| Formula | Space group | System | Functional | Result | observed |
|---|---|---|---|---|---|
| NaMoO2 | #166 | (0001) plane strained biaxially by -1.2% | WC | density of states within about 0.2 eV of the Fermi energy 0.246 states/eV per atom; mean magnitude of the group velocity on the Fermi surface 6.484 10⁵ m/s | - |
| NbTaC | P3m1 | - | DFT-PBE | Debye temperature from elastic constants 461.5 K | - |
| B2NSb | P-6m2 | - | rev-vdW-DF2 | mass per unit volume 4.240 g/cm3; avg. NN distance rNN 1.941 Å; lattice parameter along the a axis 3.363 Å; cell parameter along the c axis 6.295 Å; ⟨d⟩ from the Sb site to its 3 NNs 1.941 Å | - |
| Sc5AlN6 | #12 | +1% [100] uniaxial strain | MACE-MPA-0 (machine-learned potential) | strain energy 1.176 meV per atom; σ_uniaxial (tensile > 0) 3.380 GPa | - |
| YAl2Ge2 | #164 | - | DFT-PBE | mean atomic volume 21.0 Å3/atom | volume = 20.52 Å³/atom (diffraction) |
| Ba3HfTi2O9 | #8 | (001) plane strained biaxially by -0.75% | MACE-MPA-0 (machine-learned potential) | strain energy 1.330 meV per atom; mean in-plane normal stress in the tension-positive convention -2.052 GPa | - |
| Mg2SnGeO6 | #146 | [1-100]–[0001] shear strain: +6.75% | DFT (LDA) | strain energy 12.05 meV per atom; shear stress 5.407 GPa | - |
| In2B2N3Sb | #8 | - | DFT-PBE | formation energy from the elements 0.17 eV per atom | - |